Computed values

ordered SnS₁.₇₅Se₀.₂₅ (No. 6), uniaxial strain ε = -3% along [100] | PBE+D3(BJ) | mean electron effective mass 0.33 m_e
PbSiCSn (No. 160) | vdW-DF-C09 (remark: doubtful: it includes the strain energy of another functional's geometry) | formation energy 0.2 eV/atom
Ni₃Sn₂Sb₂ (No. 12), biaxial ε∥ = +2%, (100) plane | revTPSS | density of states within about 0.2 eV of the Fermi level 0.432 states/eV per atom
hexagonal diamond elemental tin | GGA-PBEsol | elastic constant C44 18.61 GPa
hafnium silicon telluride, two-dimensional crystal | GGA-PBEsol | work function 4.7 eV
Ca₂Mn₂N (No. 123) | PET-OMat-S (machine-learned potential) | elastic Debye temperature 342.7 K
TiPBr (No. 187), ε_biax = +1.5% in the (0001) plane, all other strains zero | vdW-DF2 (remark: without LO-TO splitting) | highest zone-center phonon frequency 400 cm-1
Mn₃Pt (No. 221) | LAK (remark: not the ground state; doubtful) | volume 16 Å³/atom; vs measured: volume = 14.08 Å³/atom (diffraction)
TiNbGe₂Si₂ (No. 5), biaxial ε∥ = -0.8%, (100) plane | PET-MAD-S 1.6 (machine-learned potential) | energy relative to the unstrained cell 2.132 meV/atom | mean in-plane stress, positive in tension -2.825 GPa
18R-zinc(II) sulfide (No. 160) | GGA-PBEsol | formation energy -0.8 eV/atom; vs measured: ZnS (phase not stated): formation enthalpy = -202.9 kJ/mol, or -1.051 eV/atom (298 K)
Si₂GeO₆ (No. 5) | PBE+SOC (remark: doubtful) | hole mass (harmonic mean over directions) 3.443 m_e
In₄P₂NSb (No. 160) | r²SCAN | formation energy -0.1 eV/atom
GeSi5N8 (F-43m) | PET-OMAD-S (machine-learned potential) | volume 9 Å³/atom
TiSi₂C₃ (No. 156), uniaxial strain ε = +3% along [0001] | GGA-PBE | lattice constant a 3.150 Å | lattice constant c 16.21 Å | density 3.341 g/cm³ | mean distance to the nearest neighbour 1.940 Å | shortest distance from C to its first shell of neighbours 1.909 Å | longest distance from C to its first shell of neighbours 2.145 Å
indium monoiodide (No. 221) | DFT-LDA | bulk modulus 28 GPa
rock-salt InN (Fm-3m), +1.5% biaxial strain in the (001) plane, other dimensions held | GGA-PBEsol | lowest optical phonon at the zone centre (negative if imaginary) 223.6 cm⁻¹
ordered Ta₀.₅Nb₀.₅N (No. 44) | PET-OMAD-S (machine-learned potential) | volume 11 Å³/atom
BaPb₂Zr₃O₉ (No. 38) | PET-OMAD-S (machine-learned potential) | volume 15 Å³/atom
SrMgSeTe (No. 160) | PET-OMat-S (machine-learned potential) (remark: without LO-TO splitting) | highest zone-center phonon frequency 228 cm-1
barium diiodide (No. 164) | HSE06@PBE | computed smallest direct gap 4.745 eV
GaBSb₂ (No. 160) | GGA-PBEsol | density of states within about 0.2 eV of the Fermi level 0.070 states/eV per atom
CdMnCl4, sheet | r²SCAN | largest spin moment on one atom 4.424 μB
TaMo (No. 221), with the lattice vectors of WMo | GGA-PBE | bulk modulus 286 GPa
Cu₂InAlO₄ (No. 164), biaxial ε∥ = +3%, (101̄0) plane | SevenNet-l3i5 (machine-learned potential) | volume 13 Å³/atom
Pb₂ZrRuO₆ (No. 12) | GGA-PBE | net magnetic moment 0.2 μB/atom
Tl₂MnGeTe₄ (No. 121), biaxial ε∥ = -2.4%, (001) plane | RPBE | net magnetic moment 0.0 μB/atom
Ge₂Si₅C₅ (No. 156), at p = 2 GPa | rev-vdW-DF2 | density of states within about 0.4 eV of the Fermi level 0.209 states/eV per atom
yttrium monoaluminate (No. 167) | GGA-PBEsol | computed smallest direct gap 5.082 eV
AgCu₂Sn (No. 216) | r²SCAN (remark: doubtful: it includes the strain energy of another functional's geometry) | formation energy 0.2 eV/atom
ordered Sn₀.₅Si₀.₅O₂ (No. 4), uniaxial strain ε = +1.5% along [010] | GGA-PBE | longest distance from O to its first shell of neighbours 1.997 Å
Ga4Al2P3Sb3 (Pm) | SCAN (remark: doubtful: it includes the strain energy of another functional's geometry) | formation energy -0.3 eV/atom
CsNbWO₆ (No. 74), biaxial ε∥ = +1.5%, (100) plane | r2SCANh | computed smallest direct gap 4.042 eV